Calculated properties

Within MACE-MPA-0 (machine-learned potential), BaRhAsO₆ in P3̄1c is found to have a formation energy from the elements of -1.63 eV/atom.
Within MACE-MPA-0 (machine-learned potential), Ni7Cd in Fm-3m is found to have a formation energy from the elements of 0.12 eV/atom.
Within BLYP, Cu₈Al in C2/m (remark: doubtful: it includes the strain energy of another functional's geometry) is found to have a formation energy from the elements of -0.06 eV/atom.
Within LDA, MoRuCo in P6₃/mmc is found to have a formation energy from the elements of -0.06 eV/atom.
TiRuCoCu in Pmmm was studied in PBEsol, where its formation energy from the elements equals -0.21 eV/atom.
Within r²SCAN, PbNiO₃ (lead nickelate) in Pm3̄m is found to have a formation energy from the elements of -0.87 eV/atom.
Within HSE06, Mg₃Be₂Se₄Te in Imm2 is found to have a formation energy from the elements of -1.06 eV/atom.
Within PET-OMat-S (machine-learned potential), HfTiCu₃ in P4mm is found to have a formation energy from the elements of -0.13 eV/atom.
Ir₄AuSn₅ in P4/mmm was studied in PBEsol, where its formation energy from the elements equals 0.05 eV/atom.
Within SOGGA, NbTi₂S₂Se₄ in P3m1 (remark: doubtful: it includes the strain energy of another functional's geometry) is found to have a formation energy from the elements of -1.02 eV/atom.
RbAg₂AuSe₂ in C2/m was studied in PBEsol, where its formation energy from the elements equals -0.38 eV/atom.
Au₂ZnSiSeTe₃ in P1 was studied in HSE06 (remark: doubtful: it includes the strain energy of another functional's geometry), where its formation energy from the elements equals -0.16 eV/atom.
Within PET-OMat-S (machine-learned potential), HfNb₃Mo₂Ge₄ in Amm2 is found to have a formation energy from the elements of -0.36 eV/atom.
Within SOGGA, TlCoCrO₆ in P312 is found to have a formation energy from the elements of -1.19 eV/atom.
Within optB88-vdW, CoCu₃Al₂ in P4mm (remark: doubtful: it includes the strain energy of another functional's geometry) is found to have a formation energy from the elements of -0.17 eV/atom.
NbMoCr₂C₂ in Pm was studied in r²SCAN, where its formation energy from the elements equals -0.13 eV/atom.
ordered TiRhAs₀.₂₅P₀.₇₅ in P4̄3m was studied in PBEsol, where its formation energy from the elements equals -0.97 eV/atom.
Within HSE06, Sr3Sb2P in P-62m is found to have a formation energy from the elements of -1.10 eV/atom.
Within HSE06, CuMoSe3Te in Pm (remark: doubtful: it includes the strain energy of another functional's geometry) is found to have a formation energy from the elements of -0.08 eV/atom.
Within MS2, CdSn₂O₂Br₂ in C2/m (remark: doubtful: it includes the strain energy of another functional's geometry) is found to have a formation energy from the elements of -1.16 eV/atom.
Within PET-MAD-S 1.6 (machine-learned potential), LaRu₂Si in Cmcm is found to have a formation energy from the elements of -0.63 eV/atom.
Within r²SCAN, PdNiInBi in P4mm is found to have a formation energy from the elements of -0.03 eV/atom.
Within PBEsol, Ta2NbSbO10 in Cm is found to have a formation energy from the elements of -2.49 eV/atom.
Within vdW-DF2, AuAlO₂ in R3m is found to have a formation energy from the elements of -1.73 eV/atom.
CoPdAs in F-43m was studied in r2SCAN+rVV10 (remark: doubtful: it includes the strain energy of another functional's geometry), where its formation energy from the elements equals -0.07 eV/atom.
Experiment gives Zn3N2 (Ia-3) a formation enthalpy of -23 kJ/mol (298 K, Kubaschewski thermochemical tables). Within PET-MAD-S 1.6 (machine-learned potential), Zn3N2 in R-3c is found to have a formation energy from the elements of 0.00 eV/atom.
InSnBi in Pnma was studied in AM05 (remark: doubtful: it includes the strain energy of another functional's geometry), where its formation energy from the elements equals 0.04 eV/atom.
Within r²SCAN, La₅BiSe₄ in I4/m is found to have a formation energy from the elements of -2.05 eV/atom.
Within r²SCAN, ordered ZnSe₀.₈Te₀.₂ in P3m1 (remark: doubtful: it includes the strain energy of another functional's geometry) is found to have a formation energy from the elements of -0.76 eV/atom.
Ba₂Au₂HfS₅ in C2/m was studied in r2SCAN+rVV10 (remark: doubtful: this method may have relaxed the cell to another structure than the given one), where its formation energy from the elements equals -1.54 eV/atom.
Within HSE06, Ba₂NiP₂ in I4/mmm (remark: doubtful: it includes the strain energy of another functional's geometry) is found to have a formation energy from the elements of -0.86 eV/atom.
Within r²SCAN, CaAl₂Po₄ in I422 is found to have a formation energy from the elements of -0.65 eV/atom.